1. InPdTi in Cmcm: PBEsol (remark: without LO-TO splitting) top optical phonon 243 cm-1
2. In3Ga5Sb8 in P3m1: PET-OMat-S (machine-learned potential) (remark: without LO-TO splitting) top optical phonon 202 cm-1
3. wolframite indium niobate: PBEsol (remark: without LO-TO splitting) top optical phonon 791 cm-1; vs expt.: highest zone-centre phonon = 817 cm⁻¹ (powder, Raman spectroscopy)
4. Cd4HgS5 in R3m, at 8 GPa: PET-OMat-S (machine-learned potential) (remark: without LO-TO splitting) top optical phonon 332 cm-1
5. γ-H4NBr in P4/nmm, +1.5% uniaxial strain along [100], other dimensions held: rVV10 (remark: without LO-TO splitting) top optical phonon 3137 cm-1; vs expt.: unstrained H4NBr (phase II, disordered cubic (CsCl type), P-43m): highest zone-centre phonon = 3135 cm⁻¹ (single crystal, 300 K, F2 N-H stretch (nu3), highest Raman-active fundamental, Raman scattering)
6. Ge3SnTe4 in I-42m, on the lattice of Cd3SnTe4: PET-OMat-S (machine-learned potential) (remark: without LO-TO splitting) top optical phonon 131 cm-1
7. HfMgO6Sc2 in R-3: r2SCAN (remark: without LO-TO splitting) top optical phonon 673 cm-1
8. Ru5Si4Ta in P4/mmm: HSE06 (remark: without LO-TO splitting) top optical phonon 468 cm-1
9. AlCuIrPd in F-43m: PET-OMat-S (machine-learned potential) (remark: without LO-TO splitting) top optical phonon 283 cm-1
10. zinc-blende beryllium sulfide in F-43m, -2% uniaxial strain along [001]: r2SCAN (remark: without LO-TO splitting) top optical phonon 564 cm-1
11. H2PtZr2 in I4/mmm: SevenNet-0 (machine-learned potential) (remark: without LO-TO splitting) top optical phonon 1078 cm-1
12. MgBiO3 in R-3, +2% biaxial strain in the (10-10) plane, other dimensions held: MACE-MPA-0 (machine-learned potential) (remark: without LO-TO splitting) top optical phonon 488 cm-1
13. Ba3Ca2SnS6 in C2: r2SCAN (remark: without LO-TO splitting) top optical phonon 256 cm-1
14. nickel tungstate in P2/c, +2% biaxial strain in the (001) plane, other dimensions held: HSE06 (remark: not the ground state; without LO-TO splitting) top optical phonon 892 cm-1; vs expt.: unstrained NiWO4 (P2/c): highest zone-centre phonon = 887 cm⁻¹ (powder, Raman scattering)
15. MoNi3 in P6_3/mmc: HSE06 (remark: without LO-TO splitting) top optical phonon 267 cm-1
16. magnesium oxide in P4_2/mnm: BEEF-vdW (remark: without LO-TO splitting) top optical phonon 607 cm-1; vs expt.: MgO (rocksalt, Fm-3m): highest zone-centre phonon = 396.5 cm⁻¹ (single crystal, 295 K, infrared reflectance)
17. Ge3Si in Pmma, -1.5% biaxial strain in the (010) plane: r2SCAN (remark: without LO-TO splitting) top optical phonon 414 cm-1
18. HfN2Nb in Pmm2: PET-MAD-S 1.6 (machine-learned potential) (remark: without LO-TO splitting) top optical phonon 616 cm-1
19. ZrIn3 in I4/mmm: r2SCAN (remark: without LO-TO splitting) top optical phonon 185 cm-1
20. C3Si2Zr in Imm2: HSE06 (remark: without LO-TO splitting) top optical phonon 812 cm-1
21. CdS3Te2Zn4 in R3m, +0.75% biaxial strain in the (11-20) plane: r2SCAN (remark: without LO-TO splitting) top optical phonon 327 cm-1
22. Hf2Nb2CN3 in Pmmm: PET-MAD-S 1.6 (machine-learned potential) (remark: without LO-TO splitting) top optical phonon 642 cm-1
23. Nb2RhV in P4/mmm, +4.5% biaxial strain in the (001) plane, other dimensions held: SG4 (remark: without LO-TO splitting) top optical phonon 244 cm-1
24. Ga2MgN4Si in I-42m, at 6 GPa: r2SCAN+D3(BJ) (remark: without LO-TO splitting) top optical phonon 843 cm-1
25. Ge3NiSr in I4mm: r2SCAN (remark: without LO-TO splitting) top optical phonon 230 cm-1
26. Al3In2P2Sb3 in R3m, on the lattice of In2Al3As2Sb3: r2SCAN (remark: without LO-TO splitting) top optical phonon 405 cm-1
27. Ag2Br3Cs in Immm: SevenNet-0+D3(BJ) (machine-learned potential) (remark: without LO-TO splitting) top optical phonon 144 cm-1
28. Mg3NZn in Pm-3m: SevenNet-0 (machine-learned potential) (remark: without LO-TO splitting) top optical phonon 300 cm-1
29. Ir4NiSi2 in R-3m: r2SCAN (remark: without LO-TO splitting) top optical phonon 363 cm-1
30. Ga5InP5Sb in P3m1: SevenNet-0 (machine-learned potential) (remark: without LO-TO splitting) top optical phonon 336 cm-1
31. Al2AsIn2P3 in R3m: r2SCAN (remark: without LO-TO splitting) top optical phonon 443 cm-1
32. Al4AsSb3 in P-4m2, -2% uniaxial strain along [100]: PBEsol (remark: without LO-TO splitting) top optical phonon 351 cm-1